SiAs4Se8 (F-43m)
functional: r2SCAN+rVV10 with the gap of HSE06, with independent particles
film's extinction coefficient k at 193 nm: 2.12
film's refractive index n at 193 nm: 1.17

MgO
functional: r2SCAN+rVV10
bulk modulus: 170 GPa
measured: bulk modulus 160 GPa (NaCl-type cubic, powder, 300 K, synchrotron XRD in diamond-anvil cell)

pyrite-type CdS2 (Pa-3)
functional: strained cells' levels (r2SCAN, without spin-orbit coupling)
holes' deformation potential: 2.4 eV

Nb2ZrZnO8 (P2)
functional: DFT (r2SCAN)
net magnetic moment: 0.00 μB per atom

chalcopyrite GaCuS2 (I-42d), temperature: 600, bands: hse06, carriers: electrons, doping: 19
functional: strained cells' stresses (r2SCAN+rVV10)
longitudinal modulus, as AMSET was given it: 142 GPa

Al4SiO8 (P-1)
functional: hybrid DFT (HSE06)
calculated least direct gap: 6.68 eV
measured: Al4SiO8 (mullite, Pbam): band gap 7.7 eV (single crystal, 2:1-mullite)

WZn2O4 (C2/c)
functional: Boltzmann equation in r2SCAN+U
share of the lattice thermal conductivity that is tunnelling between modes at 300 K by the Boltzmann equation in r2SCAN+U: 21.95 %
ratio of the best direction's lattice thermal conductivity to the worst's at 300 K by the Boltzmann equation in r2SCAN+U: 2.48
lattice thermal conductivity in its worst direction at 300 K by the Boltzmann equation in r2SCAN+U: 0.93 W/(m K)
mean width of the phonons, as a share of their frequency, at 300 K by the Boltzmann equation in r2SCAN+U: 7.45 %
mean lattice thermal conductivity at 300 K by the Boltzmann equation in r2SCAN+U: 1.66 W/(m K)

MgGeP2 (I-42d)
functional: derived from AMSET without the carriers' screening of phonons (r2SCAN's bands fitted to HSE06's, with spin-orbit coupling), and from the phonons' Boltzmann equation (r2SCAN+rVV10)
peak figure of merit with holes at 600 K for the lattice scaled from 300 K: 0.102

Sc5Te4(120) surface (I4/m)
functional: r2SCAN+rVV10
surface energy: 0.61 J/m²

hexagonal InGaO3 (P63/mmc)
functional: DFT (r2SCAN)
formation energy: -1.97 eV per atom

SnGaCuS4 (I-4)
functional: DFT (r2SCAN)
net magnetic moment: 0.00 μB per atom

InNiSb(210) surface (F-43m), non-spin-polarized
functional: r2SCAN+rVV10
surface energy: 0.95 J/m²

Bi5Rh3Ca2 (Cmc2_1), gap: HSE06
functional: r2SCAN, with independent particles
thickness for an optical density of 3 at 193 nm: 52 nm
film's refractive index n at 193 nm: 1.25
film's extinction coefficient k at 193 nm: 2.14

Ti3MgN4 (Cmmm)
functional: r2SCAN, from the Fermi surface
mean plasma frequency: 5.06 eV

zinc-blende AlP (F-43m), temperature: 300, mass of: Al, mass: 204.4
functional: Boltzmann equation in r2SCAN, with Al's mass set to 204.4
share of the lattice thermal conductivity that is tunnelling between modes at 300 K by the Boltzmann equation in r2SCAN, with one element's mass changed: 0.00 %
share of the heat-carrying phonons' scattering that is by four-phonon collisions at 300 K by the Boltzmann equation in r2SCAN, with one element's mass changed: 23.0 %
free path beyond which half of the heat is carried at 300 K by the Boltzmann equation in r2SCAN, with one element's mass changed: 902.0 nm
lattice thermal conductivity along a at 300 K by the Boltzmann equation in r2SCAN, with one element's mass changed: 121.97 W/(m K)
lattice thermal conductivity along b at 300 K by the Boltzmann equation in r2SCAN, with one element's mass changed: 121.97 W/(m K)
lattice thermal conductivity along c at 300 K by the Boltzmann equation in r2SCAN, with one element's mass changed: 121.97 W/(m K)

TiZrC(31-1) surface (C2/m)
functional: DFT (r2SCAN)
work function: 3.65 eV

In4CdAs4Se (Cm)
functional: r2SCAN+rVV10
density: 5.59 g/cm³
energy above competing phases: 18 meV/atom
cohesive energy: 3.10 eV/atom

L12 MnNi3 (Pm-3m)
functional: DFT (r2SCAN)
net magnetic moment: 1.39 μB per atom
measured: saturation moment per atom 1.1 μB (Cu3Au(L1_2) type, ordered, extrapolated to 0 K, highest reported value)

TlY4S2 (Cmcm)
functional: DFT (r2SCAN)
bulk modulus: 77 GPa

CaFe4Al8 (I4/mmm), (100) surface
functional: DFT (r2SCAN)
surface energy: 1.53 J/m²

CuPd6Zr (P4/mmm)
functional: DFT (r2SCAN)
bulk modulus: 179 GPa

Sc4GeTe3 (Cmmm)
functional: DFT-PBEsol
volume: 23.5 Å³ per atom

TiMnLiO4 (P4_322)
functional: DFT (r2SCAN)
volume: 10.5 Å³ per atom

CoCu2YBa2O7 (Pmmm)
functional: r2SCAN, from the optical spectrum
plasma energy of the free electrons: 3.45 eV

Al4Mo2Y (I4/mmm)
functional: isotropic Eliashberg theory in r2SCAN
superconducting temperature by isotropic Eliashberg theory: 0.0 K

NiFe3 (Cmmm)
functional: DFT (r2SCAN)
formation energy: -0.03 eV per atom

ReTeSe (F-43m)
functional: phonons at Γ and the response to a field (r2SCAN+rVV10)
static permittivity, as AMSET was given it: 17.2
polar phonon's effective energy: 23 meV

Hf4NiAs (I422)
functional: r2SCAN, with independent particles
film's extinction coefficient k at 193 nm: 2.03
film's refractive index n at 193 nm: 2.10
thickness for an optical density of 3 at 193 nm: 52 nm

GeH3Cl (Cmc2_1)
functional: hybrid DFT (HSE06)
calculated band gap: 5.88 eV

V2MgO5 (Cmcm)
functional: hybrid DFT (HSE06)
calculated least direct gap: 3.88 eV
density: 3.40 g/cm³
energy above competing phases: -3 meV/atom

Al2S3 (R-3c)
functional: a thermal average over PBEsol's bands (fitted to HSE06's)
electrons' conductivity mass on HSE06's bands: 0.475 mₑ

Rb2Ta15O32 (R-3)
functional: DFT (r2SCAN)
volume: 13.0 Å³ per atom